1. NiAs-type CrTe (space group P63/mmc): r2SCAN+rVV10 volume 23.4 Å³ per atom [measured: volume 21.31 Å³/atom (diffraction)]
2. Ni3LiB (space group Pm-3m): r²SCAN net magnetic moment 0.00 μB per atom
3. delafossite YCuO2 (space group R-3m): r²SCAN density 5.00 g/cm³, energy above competing phases 18 meV/atom, cohesive energy 6.02 eV/atom
4. NpNaO3 (space group Im-3): r²SCAN largest atomic moment 1.84 μB, magnetisation 0.33 T, lead of parallel spins over the best other order 16 meV per magnetic atom